Simulation summary

With PBEsol, we obtain for monoclinic Li₃PTe₂S₂ in Pc, No. 7 a density of 3.258 g/cm³, a mean distance to the nearest neighbour of 2.284 Å, a lattice constant a of 6.478 Å, a lattice constant b of 7.109 Å, a lattice constant c of 10.20 Å and a β of the conventional cell of 126.4 °. With r2SCAN, we obtain for trigonal Mo₄Cr₂Nb₃ in P3̄m1, No. 164 a volume of 15.4 Å³/atom. Calculations on hexagonal PbFe in P6/mmm, No. 191 (ferromagnetic alignment) with r2SCAN yield a volume of 20.6 Å³/atom. Calculations on Co3Al2 in P4/mmm with MACE-MPA-0 (machine-learned potential) yield a volume of 11.5 Å³/atom. With r2SCAN+D3(BJ), we obtain for β-tellurium(IV) oxide in Pbca, No. 61 (under 4 GPa) a calculated smallest direct gap of 2.578 eV. When TeO2 (Pbca) at ambient pressure is measured, the optical gap is 3.7 eV (optical absorption). Calculations on TiPtS4 in P-3m1 with optB88-vdW (remark: doubtful: it includes the strain energy of another functional's geometry) yield an energy of formation of -1.16 eV/atom. Calculations on MgTaCo4Ga2 in P4/mmm with MACE-MPA-0 (machine-learned potential) yield an elastic constant C44 of 111.5 GPa, a Poisson's ratio (Hill average) of 0.294, a longitudinal speed of sound in a polycrystal of 5.332 km/s, a transverse speed of sound in a polycrystal of 2.879 km/s and an elastic Debye temperature of 408.7 K. Calculations on orthorhombic Zr₄N₃ in Cmmm, No. 65 (ε_biax = +1.2% in the (001) plane) with PET-OMAD-S (machine-learned potential) yield an energy relative to the unstrained cell of 4.289 meV/atom and a mean in-plane stress, positive in tension of 4.139 GPa. Calculations on orthorhombic Ni₃Cr in Pmmm, No. 47 (ε_biax = +1% in the (001) plane) with PET-OMat-S (machine-learned potential) yield an energy relative to the unstrained cell of 2.816 meV/atom and a mean in-plane stress, positive in tension of 4.122 GPa. With MACE-MPA-0 (machine-learned potential), we obtain for tetragonal Hf₄MgN₅ in I4/m, No. 87 (+1.5% [001] uniaxial strain) a volume of 11.4 Å³/atom. With r2SCAN+rVV10, we obtain for monoclinic Mo₈Ni₂Ta in C2/m, No. 12 a density of states within about 0.4 eV of the Fermi level of 0.922 states/eV per atom. With r2SCAN, we obtain for orthorhombic ordered Zr₀.₅Ti₂.₅S₄ in Cmmm, No. 65 (-1.5% [001] uniaxial strain) (remark: doubtful) an energy relative to the unstrained cell of 2.122 meV/atom. With r2SCAN+rVV10, we obtain for trigonal TiSn₂Se₃Te₃ in P3m1, No. 156 (remark: doubtful) an extinction coefficient at 589 nm of 1.347. With r2SCAN, we obtain for tetragonal Ga₂CuIr₂CrHf₂ in P4̄m2, No. 115 a density of states within about 0.2 eV of the Fermi level of 0.387 states/eV per atom, a spin polarisation near the Fermi level of 73.32 % and a largest spin moment on one atom of 3.240 μB. Calculations on Zn6STe5 in P3m1 with r2SCAN yield a mean electron mass of 0.19 m_e. Calculations on trigonal SnZrS₂Te₂ in P3̄m1, No. 164 with r2SCAN yield a density of states within about 0.2 eV of the Fermi level of 0.186 states/eV per atom. Calculations on Gd4PtHg2Ga in Pmmm (-2.25% uniaxial strain along [010]) with HISS yield a volume of 24.5 Å³/atom. Calculations on C10Br8N2 in P21/c with rVV10 yield a lowest optical phonon at the zone centre (negative if imaginary) of 16.57 cm⁻¹. With r2SCAN, we obtain for cubic NiCoRu₆ in Pm3̄, No. 200 (remark: doubtful) a net moment of 0.16 μB/atom. Calculations on V3TaS2Se4Te2 in P3m1 (on the lattice of W3TaS2Se4Te2) with rev-vdW-DF2 yield a density of states within about 0.4 eV of the Fermi level of 0.586 states/eV per atom, a spin polarisation near the Fermi level of -17.94 % and a largest spin moment on one atom of 0.921 μB. With r2SCAN, we obtain for orthorhombic indium(II) sulfide (InS) in Pnnm, No. 58 (strained +1.12% in shear between [010] and [100]) a median energy of the optical transitions of 4.635 eV, an energy relative to the unstrained cell of 0.297 meV/atom and a shear stress of 0.342 GPa. With MACE-MPA-0 (machine-learned potential), we obtain for Ca2CrAs3 in P-1 (remark: without LO-TO splitting) a top optical phonon of 313 cm-1. With PBEsol, we obtain for tetragonal Pd₄Mo₄VTi₃ in I4mm, No. 107 a volume of 14.9 Å³/atom. Calculations on tetragonal AlAgSiO₄ in I4̄, No. 82 with r2SCAN yield a bulk modulus of 88 GPa.